- SnSiO4 in F-43m: GW (G0W0@PBE) calculated Eg 5.8 eV
- PbF4 in I4/mmm, keeping the SnF4 lattice: PBE0 calculated Eg 4.6 eV
- Al5P4As in I-4: GW (G0W0@PBE) calculated Eg 2.2 eV
- Al3P2As in P3m1, -1.5% [1-100] uniaxial strain: PBE0@PBE calculated Eg 2.7 eV
- Ti2FeS2Se2 in C2/m: r2SCAN+rVV10 calculated Eg 0.0 eV
- SnSSe in P3m1, +2.4% [1-100] uniaxial strain: SCAN calculated Eg 0.7 eV [experiment: SnSSe (alloy, P-3m1): band gap = 1.59 eV (nanostructure, diffuse reflectance)]
- Cd2AsPTe6 in Cm, +0.75% [010] uniaxial strain: LDA calculated Eg 0.0 eV
- Tl4AgAlH8 in Cmmm: LDA calculated Eg 0.0 eV